orthorhombic Y2RhPtGa2 intermetallic [Pmn2_1, No. 31] by DFT-PBE => net magnetic moment 0.00 μB per atom
elpasolite Cs2NaEuF6 by DFT-r2SCAN => largest atomic moment 5.87 μB, magnetisation 0.37 T, lead of parallel spins over the best other order 0.0 meV per magnetic atom
PTeCl [P63mc] by DFT-HSE06 => calculated band gap 1.52 eV
triclinic sodium cobalt fluoride (Na3Co5F16) [P-1, No. 2] by r2SCAN+U => density 3.78 g/cm³
tetragonal rubidium vanadium oxide (RbV4O8) [I4/m, No. 87] by DFT-r2SCAN => net magnetic moment 0.38 μB per atom
tetragonal barium chromium tungsten oxide (Ba2CrWO6) [I4/mmm, No. 139] by r2SCAN+U => density 7.77 g/cm³, energy above competing phases 34 meV/atom
monoclinic nickel oxide (Ni5O8) [C2/m, No. 12] by DFT-r2SCAN => volume 9.3 Å³ per atom
cubic cesium manganese chloride (Cs2MnCl6) [Fm-3m, No. 225] by r2SCAN+rVV10 => volume 28.5 Å³ per atom
monoclinic cesium tin iodide (CsSnI3) [C2/m, No. 12] by DFT-r2SCAN => net magnetic moment 0.00 μB per atom
Mo6Ir [R-3] by DFT-r2SCAN => bulk modulus 285 GPa
orthorhombic bismuth tantalate (BiTaO4) [Pnna, No. 52] by DD-r2SCANH with spin-orbit coupling => calculated band gap 4.72 eV [experiment: BiTaO4 (P-1): band gap = 2.77 eV (powder, UV-visible diffuse reflectance)]
LuMoO4Cl [P-1] by DFT-HSE06 => calculated least direct gap 4.39 eV
rhombohedral cesium thallium trichloride (CsTlCl3) [R-3, No. 148] by r2SCAN+rVV10 => formation energy -1.62 eV per atom
RbAuI2 [Pa-3] by r2SCAN+rVV10 => formation energy -0.84 eV per atom
hexagonal lithium lead fluoride (LiPbF3) [P6_3, No. 173], gap: HSE06, wavelength: 589, thickness: 500 by r2SCAN+rVV10 with independent particles and HSE06's gap, where absorption reaches 1 per μm => photon energy at which absorption reaches 1 per μm 6.41 eV
orthorhombic LiBeAl2 intermetallic [Cmcm, No. 63] by DFT-r2SCAN => volume 15.0 Å³ per atom
monoclinic cesium calcium tin bromide (Cs2CaSnBr6) [P2_1/c, No. 14] by HSEsol => calculated least direct gap 3.90 eV, calculated band gap with spin-orbit coupling 3.74 eV, density 4.07 g/cm³, energy above competing phases 13 meV/atom
CuNiO2 [C2/m] by r2SCAN+U => calculated least direct gap 1.59 eV
rhombohedral Ba5H8Cl2 [R3m, No. 160] by r2SCAN+rVV10 => calculated band gap 0.94 eV
trigonal Ca2SCl2 [P-3m1, No. 164] by evGW0 from r2SCAN => least direct gap by evGW0 7.13 eV
gamma-lithium metaborate by DFT-PBE => net magnetic moment 0.00 μB per atom
orthorhombic rubidium aluminum hydride (RbAlH2) [Pnma, No. 62] by a fit to the RPA's screening (on r2SCAN's bands) => inverse range of the screening 1.04 Å⁻¹
orthorhombic PbPoS3 [Pnma, No. 62] by r2SCAN+rVV10 => density 6.54 g/cm³, energy above competing phases 22 meV/atom, cohesive energy 3.27 eV/atom
Mn2NiPd [P4/mmm] by DFT-PBE => net magnetic moment 0.00 μB per atom